Mg2Zn2S2SeTe (#1) (-2% biaxial strain parallel to (001)) was studied in GGA-PBE, where its hole effective mass (harmonic mean over directions) equals 0.454 m_e, its strain energy per atom equals 5.087 meV per atom and its direction-averaged in-plane stress σip (positive for tension) equals -1.564 GPa. Within GFN1-xTB (tight binding), HfTi3O8 (#12) (under +2.25% shear between [100] and [010]) is found to have a hole effective mass (harmonic mean over directions) of 0.833 m_e, a strain energy per atom of 1.430 meV per atom and a τ of 2.104 GPa. Within GGA-PBE, Li2ZnTiH8 (#2) is found to have a hole effective mass (harmonic mean over directions) of 1.294 m_e. Within r2SCAN+SOC, CdZnTe2 (#156) (under 6 GPa) is found to have a hole effective mass (harmonic mean over directions) of 0.239 m_e. Within revPBE, LaCuHf2O6 (#123) (keeping the LaCuTi2O6 lattice) (remark: doubtful) is found to have a hole effective mass (harmonic mean over directions) of 2.798 m_e. ZnPtO3 (#63) (under 6 GPa) was studied in RPBE (remark: doubtful), where its hole effective mass (harmonic mean over directions) equals 1.399 m_e. Within r2SCAN+rVV10, NaMn2InSe4 (I-42m) is found to have a hole effective mass (harmonic mean over directions) of 1.990 m_e and a maximum spin magnetic moment on a single atom of 4.331 μB. lithium calcium silicate (#152) was studied in GGA-PBEsol, where its hole effective mass (harmonic mean over directions) equals 3.883 m_e. Within rVV10, HfGeTi2O8 (Pmm2) (-3% biaxial strain in the (001) plane, other dimensions held) is found to have a hole effective mass (harmonic mean over directions) of 2.042 m_e, a strain energy per atom of 29.64 meV per atom and a direction-averaged in-plane stress σip (positive for tension) of -14.78 GPa. Sc2GeHfO7 (#8) was studied in GGA-PBE, where its hole effective mass (harmonic mean over directions) equals 3.307 m_e. PbMgS2 (R-3m) was studied in GGA-PBE, where its hole effective mass (harmonic mean over directions) equals 0.337 m_e. In experiments on unstrained TiO2 (anatase, I41/amd), the hole mass is 0.8 m_e (298 K). Within vdW-DF-cx, titanium dioxide-II (under uniaxial strain of +1% in the [010] direction) is found to have a hole effective mass (harmonic mean over directions) of 1.105 m_e. Within vdW-DF-C09, CdZnSe2 (P63mc) is found to have a hole effective mass (harmonic mean over directions) of 0.220 m_e. GeSc4Te7 (#164) (+0.8% biaxial strain parallel to (0001)) was studied in vdW-DF-cx, where its hole effective mass (harmonic mean over directions) equals 0.433 m_e, its strain energy per atom equals 1.137 meV per atom and its direction-averaged in-plane stress σip (positive for tension) equals 0.772 GPa. lanthanum oxyselenide (#164) (+1% biaxial strain parallel to (10-10)) was studied in r2SCAN meta-GGA, where its hole effective mass (harmonic mean over directions) equals 0.970 m_e, its strain energy per atom equals 2.055 meV per atom and its direction-averaged in-plane stress σip (positive for tension) equals 1.669 GPa. Within vdW-DF-cx, Ba2SrZr3O9 (#25) (remark: doubtful) is found to have a hole effective mass (harmonic mean over directions) of 1.365 m_e. When unstrained NiWO4 (P2/c) is measured, the ordered moment is 2.25 μB (single crystal, for Ni, single-crystal neutron diffraction). Within r2SCAN meta-GGA, NiWO4 (P2/c) (-3.6% uniaxial strain along [001], other dimensions held) is found to have a hole effective mass (harmonic mean over directions) of 1.007 m_e, a maximum spin magnetic moment on a single atom of 1.649 μB, a strain energy per atom of 16.13 meV per atom and a uniaxial tensile stress (negative in compression) of -13.28 GPa. Within LDA+SOC, a nanosheet of LiBiBr4 (remark: doubtful) is found to have a hole effective mass (harmonic mean over directions) of 1.175 m_e. RbK5Cl6 (#12) (+0.75% biaxial strain parallel to (100)) was studied in GGA-PBEsol, where its hole effective mass (harmonic mean over directions) equals 1.596 m_e, its strain energy per atom equals 0.204 meV per atom and its direction-averaged in-plane stress σip (positive for tension) equals 0.186 GPa. Within rev-vdW-DF2, Ga4TeSe2S (Cm) (+2.4% biaxial strain in the (001) plane, other dimensions held) is found to have a hole effective mass (harmonic mean over directions) of 0.339 m_e, a strain energy per atom of 6.361 meV per atom and a direction-averaged in-plane stress σip (positive for tension) of 1.813 GPa. Within DFT-LDA, Ba2CaHf3O9 (P4/mmm) (remark: doubtful) is found to have a hole effective mass (harmonic mean over directions) of 1.291 m_e. Experimentally, unstrained MoS2 (2H, P63/mmc) has a hole mass of 0.8 m_e (in the basal plane, 20 K, ARPES). 3R-molybdenum disulfide (#160) (under uniaxial strain of +2.4% in the [11-20] direction) was studied in PBE+D3(BJ), where its hole effective mass (harmonic mean over directions) equals 0.639 m_e, its strain energy per atom equals 5.941 meV per atom and its uniaxial tensile stress (negative in compression) equals 4.664 GPa. Na3NbS4 (P-43m) was studied in GGA-PBEsol (remark: doubtful), where its hole effective mass (harmonic mean over directions) equals 4.306 m_e. Within r2SCAN meta-GGA, BaSr2Sn3O9 (#123) is found to have a hole effective mass (harmonic mean over directions) of 1.470 m_e.